Simulation summary

CaLaCuSi3 in Fmmm by r2SCAN => volumetric mass density 4.34 g/cm3, formation energy with respect to competing phases 1 meV atom⁻¹, atomization energy per atom 4.67 eV/atom, electronic DOS g(EF) 0.40 per eV per atom
AsBe₂Ge₂P₃ in C2, No. 5 by HSE06 => average volume per atom 18 Å^3/atom
Sc2(SeO3)3 in P63/m by r2SCAN => volumetric mass density 3.51 g/cm3, formation energy with respect to competing phases -32 meV atom⁻¹, atomization energy per atom 4.88 eV/atom
In₂S₃Si in P1̄, No. 2, gap: G0W0, wavelength: 589, thickness: 500 by G0W0@r²SCAN => calculated target G0W0 bandgap for the scissors-shifted spectrum 2.40 eV
Br₂STb₂ in R3̄m, No. 166, (0001) facet by r²SCAN+D4 => γ_surf 0.1 J/m^2
ISZr in Pmmn, No. 59, (001) facet by r²SCAN+rVV10 => workfunction 4.8 eV
intermetallic Ti₃TcZn₂ in P4/mmm, No. 123 by r2SCAN => bulk modulus B 143 GPa
zinc carbide (Zn₂C) in Pn3̄m, No. 224, spin polarization neglected by r2SCAN => average volume per atom 15 Å^3/atom
calcium zirconium oxide (Ca₂Zr₃O₈) in C2/m, No. 12, Li interstitial by r2SCAN => partial atomic volume of a single added Li atom 1.7 Å³, difference in total cell magnetic moment (with minus without one interstitial Li atom) 0.00 Bohr magnetons
lead tin telluride (Pb₃SnTe₄) in P4/mmm, No. 123 by HSEsol => average volume per atom 33 Å^3/atom
Ga₂MgN₄Si in Pmn2₁, No. 31, (110) facet by r2SCAN => γ_surf 1.8 J/m^2
wurtzite GaN in P63mc, interstitial Cu by r²SCAN, against HSE06's band edges => depth of the deepest CTL from the closest band edge 0.14 eV
TaVC in P3m1 by r²SCAN+rVV10 => volumetric mass density 11.00 g/cm3, formation energy with respect to competing phases 58 meV atom⁻¹, atomization energy per atom 7.59 eV/atom, electronic DOS g(EF) 0.29 per eV per atom
zinc gallium selenide (Zn₃Ga₂Se₆) in C2, No. 5 by HSE06 => calculated smallest direct gap 2.16 eV, calculated energy gap including spin-orbit interaction 2.06 eV
barium lead titanium oxide (BaPb₇Ti₁₂O₃₂) in Cm, No. 8 by HSE06+D3 => net magnetic moment μ 0.0 Bohr magnetons per atom
intermetallic Dy₆RuCd₅ in Cmmm, No. 65 by r2SCAN => rigidity modulus 31 GPa, Young's modulus 80 GPa
indium vanadium tungsten oxide (In₇V₈WO₂₈) in C2, No. 5 by r2SCAN => average volume per atom 13 Å^3/atom
Ba₂CoCu₂O₂S₂ in I4/mmm, No. 139 by r2SCAN => rigidity modulus 43 GPa, Young's modulus 110 GPa
rock-salt calcium monosulfide by r2SCAN => average volume per atom 23 Å^3/atom; vs measured: volume 23.03 Å³/atom (diffraction)
GeO₅Sr₃ in I4cm, No. 108 by r²SCANh => average volume per atom 15 Å^3/atom
Gd2MoO6 in C2/c, (42-1) surface, on: anion, u: Mo 0 by r²SCAN+U with 0 eV on Mo => E_ads(H) on an anion -0.76 eV
thallium gold oxide (TlAuO₂) in R3̄m, No. 166 by r2SCAN (remark: with spin-orbit coupling) => formation energy with respect to competing phases 54 meV atom⁻¹
hafnium(IV) selenide (HfSe₂) in R3̄m, No. 166 by an optimally tuned hybrid (PBE-based, with a spin-orbit correction) => calculated Eg^dir − Eg (optimally tuned hybrid) 1.08 eV
tungsten silicide (WSi) in P4/nmm, No. 129, (001) facet by r2SCAN => workfunction 4.2 eV